DFT results

formula	space group	system	functional	remark	calculated direct band gap [eV]	experimental value
CdZn$_2$O$_3$	Imm2, No. 44	-	PW91	-	0.263	-
Ge$_3$N$_4$	I$\bar{4}$3d, No. 220	at a pressure of 4 GPa	PBE0@PBE	-	4.349	-
La3Si2N3O4	I-4m2	on the lattice of La3Ti2N3O4	DFT-r2SCAN	-	2.259	-
HfZr2TiO8	P-4m2	-	DFT-HSE06	-	3.790	-
GeSi2O6	C2	+2.4% uniaxial strain along [001]	GW (G0W0@PBEsol)	-	8.002	-
CdHgSe$_2$	R3m, No. 160	-	DFT-HSE06	-	0.585	-
LiI	Fm$\bar{3}$m, No. 225	-	PBE+D3(BJ)	-	4.590	band gap 6.1 eV (rock salt, mostly low-temperature values)
InS	-	nanosheet, uniaxial Δa/a$_0$ = +2.4%, with a the shortest lattice vector	DFT-PBEsol	-	1.818	-
HfGeSi$_2$O$_8$	I$\bar{4}$m2, No. 119	-	PBE0@PBE	-	3.621	-
NaAlTe$_2$	I4/mcm, No. 140	at a pressure of 1 GPa	PBE+D3(BJ)	-	1.230	-
ZnO	F-43m	-	DFT-PBEsol	-	0.552	band gap 3.27 eV (zinc blende)
CsKBrI	P4mm, No. 99	under biaxial strain of +2% in the (100) plane	DFT-PBEsol	-	3.897	-
ZrTi$_3$S$_8$	C222, No. 21	-	GFN1-xTB (tight binding)	-	0.358	-
In$_2$GaAlO$_6$	R3, No. 146	-	GW (G0W0@PBE)	-	3.430	-
B2 KCl	Pm-3m	-	PW91+SOC	-	5.215	KCl (Fm-3m): band gap 8.7 eV
Ba$_2$TiSnO$_6$	Fm$\bar{3}$m, No. 225	-	PW91	-	2.719	-
FeAs$_4$	C2/c, No. 15	-	mBJ	-	0.967	-
Cd$_2$SSe	P3m1, No. 156	at a pressure of 2 GPa	DFT-PBE	-	0.851	-
AgAuS	Cmcm, No. 63	under biaxial strain of +1.5% in the (001) plane	PBE0@PBE	-	1.943	-
ZrGeTe	P4/nmm, No. 129	[001] axis strained uniaxially by -1.2%	r2SCAN+rVV10	doubtful: the gap is so narrow that the bands may be crossed or inverted	0.140	-
BaMgSe$_2$O$_7$	Ama2, No. 40	lattice fixed to that of BaMgTe$_2$O$_7$	DFT-PBE	doubtful: the gap is so narrow that the bands may be crossed or inverted	0.085	-
Al4PAs3	Pmm2	+2.25% biaxial strain in the (001) plane, other dimensions held	HSE06@PBE	-	2.043	-
PbMnSe$_2$	I4$_1$/amd, No. 141	-	DFT (LDA)	doubtful: the gap is so narrow that the bands may be crossed or inverted	0.406	-
Ag2LiScCl6	Fm-3m	on the lattice of Na2LiScCl6	DFT-r2SCAN	-	2.257	-